Computed values

[LDA] wurtzite GaN alloyed with Gd at 25% of the cation sites, stress-free, Ga36Gd12N48 SQS supercell, one configuration (remark: not checked against measurements): lattice constant a = 3.318 Å, lattice constant c = 5.256 Å
[r2SCAN] ZB GaN containing 4.17% magnesium and 4.17% hafnium (cation basis), stress-free, Ga44Mg2Hf2N48 SQS supercell, one configuration (remark: not checked against measurements): lattice constant a = 4.526 Å
[RPBE] TaNi2 (I4/mmm, No. 139) (remark: the lattice has imaginary phonons at 295 K in one or more functionals): lattice constant a = 3.196 Å, lattice constant c = 7.966 Å [expt.: a = 3.154, c = 7.905 Å (diffraction)]
[PBEsol] Ge-doped polar orthorhombic ZrO2 (Pca2₁) with Ge on 6.25% of cation sites, (111) film, in-plane biaxial strain -2%, a single quasi-random Zr30Ge2O64 configuration (remark: not checked against measurements): lattice constant a = 5.246 Å, lattice constant b = 4.994 Å, lattice constant c = 5.026 Å
[r2SCAN] layered hexagonal Ga0.75Sc0.25N doped with 8.33 cat% Lu, held flat, stress-free, Ga32Sc12Lu4N48 SQS supercell, one configuration (remark: not checked against measurements): lattice constant a = 3.468 Å, lattice constant c = 4.608 Å
[r2SCAN+rVV10] wurtzite Al0.75Sc0.25N with Be on 18.8% of the cation sites and compensating vacancies on 6.25% of the N sites, stress-free, one quasi-random Al27Sc12Be9N45 cell (remark: not checked against measurements): lattice constant a = 3.242 Å, lattice constant c = 4.803 Å
[r2SCAN] trigonal PtBi2 (P31m, No. 157) (remark: without dispersion, so weakly bound layers or chains may lie too far apart): lattice constant a = 6.641 Å, lattice constant c = 6.309 Å [expt.: a = 6.571, c = 6.171 Å (trigonal layered, noncentrosymmetric P31m, single crystal, single-crystal X-ray diffraction)]
[LDA] wurtzite GaN with Sb on 16.7% of the cation sites, stress-free, one quasi-random Ga40Sb8N48 cell (remark: not checked against measurements): lattice constant a = 3.231 Å, lattice constant c = 5.228 Å
[r2SCAN+rVV10] wurtzite Al0.83Sc0.17N alloyed with Y at 4.17% of the cation sites, stress-free, Al38Sc8Y2N48 SQS supercell, one configuration (remark: not checked against measurements): lattice constant a = 3.208 Å, lattice constant c = 5.033 Å
[r2SCAN+rVV10] polar orthorhombic (Pca21) HfO2 with Ta on 12.5% of the cation sites and N on 6.25% of the anion sites, stress-free, one quasi-random Hf28Ta4O60N4 cell (remark: not checked against measurements): lattice constant a = 5.220 Å, lattice constant b = 4.999 Å, lattice constant c = 5.038 Å
[PBEsol] Al2NiSc (Cmcm, No. 63): lattice constant a = 3.9758 Å, lattice constant b = 9.4406 Å, lattice constant c = 6.6353 Å
[r2SCAN] Zr2Ga (I4/mcm, No. 140): lattice constant a = 6.704 Å, lattice constant c = 5.438 Å [expt.: a = 6.708, c = 5.437 Å (diffraction)]
[LDA] Sn-doped anatase TiO2 (1 Sn replacing Ti per 16 f.u.), relaxed to zero stress, P-4m2 symmetry, referred to the ideal anatase cell with a ≤ b (remark: not checked against measurements): lattice constant a = 3.751 Å, lattice constant b = 3.751 Å, lattice constant c = 9.562 Å, volume per formula unit = 33.63 Å³
[LDA] a (111) superlattice of perovskite SrTiO3 and SrZrO3, 1 and 1 cation planes in turn, stress-free, space group P21/c, pseudocubic axes a ≤ b ≤ c (remark: not checked against measurements): lattice constant a = 3.950 Å, lattice constant b = 3.961 Å, lattice constant c = 3.961 Å, volume per formula unit = 61.98 Å³, mean bond angle at the anions that join octahedra = 160.9 degrees, largest deviation of a cell angle from 90° = 0.1 degrees
[r2SCAN+rVV10] perovskite BaTiO3 with 5 Ti replaced by Hf in a supercell of 8 formula units, one quasi-random cell, stress-free, space group Amm2, pseudocubic axes a ≤ b ≤ c (remark: not checked against measurements): lattice constant a = 4.082 Å, lattice constant b = 4.124 Å, lattice constant c = 4.124 Å, volume per formula unit = 69.44 Å³, mean bond angle at the anions that join octahedra = 176.7 degrees, largest deviation of a cell angle from 90° = 0.1 degrees
[r2SCAN+rVV10] layered hexagonal ZnO doped with 58.3 cat% Mg, held flat, stress-free, Mg28Zn20O48 SQS supercell, one configuration (remark: not checked against measurements): lattice constant a = 3.459 Å, lattice constant c = 4.261 Å
[r2SCAN+rVV10] layered hexagonal GaN doped with 33.3 cat% Sc, held flat, epitaxially strained to the (0001) plane of the wurtzite phase at 0% biaxial strain, single Ga32Sc16N48 SQS (remark: not checked against measurements): lattice constant a = 3.299 Å, lattice constant c = 4.829 Å
[r2SCAN+rVV10] wurtzite AlN alloyed with Sr and Hf at 4.17% and 4.17% of the cation sites, respectively, stress-free, Al44Sr2Hf2N48 SQS supercell, one configuration (remark: not checked against measurements): lattice constant a = 3.161 Å, lattice constant c = 5.023 Å
[PBEsol] Cr3Si-type Nb3Al (remark: the lattice has imaginary phonons at 295 K in one or more functionals): lattice constant a = 5.144 Å [expt.: a = 5.187 Å (Cr3Si type)]
[r2SCAN] cubic rocksalt (B1) AlN with 33.3% dysprosium substitution on the cation sublattice, stress-free, Al32Dy16N48 SQS supercell, one configuration (remark: not checked against measurements): lattice constant a = 4.467 Å
[r2SCAN+rVV10] wurtzite ZnO alloyed with Be at 41.7% of the cation sites, stress-free, Zn28Be20O48 SQS supercell, one configuration (remark: not checked against measurements): lattice constant a = 2.998 Å, lattice constant c = 4.858 Å
[PBEsol] ZB Al0.75Sc0.25N:Zn (Zn on 18.8% of cation sites, compensating V_N on 6.25% of N sites), stress-free, Al27Sc12Zn9N45 SQS supercell, one configuration (remark: not checked against measurements): lattice constant a = 4.540 Å
[r2SCAN] layered hexagonal (held flat) AlN with In on 25% of the cation sites, stress-free, one quasi-random Al36In12N48 cell (remark: not checked against measurements): lattice constant a = 3.394 Å, lattice constant c = 4.425 Å
[r2SCAN+rVV10] wurtzite Al0.83Sc0.17N alloyed with La at 2.08% of the cation sites, stress-free, Al39Sc8LaN48 SQS supercell, one configuration (remark: not checked against measurements): lattice constant a = 3.194 Å, lattice constant c = 5.039 Å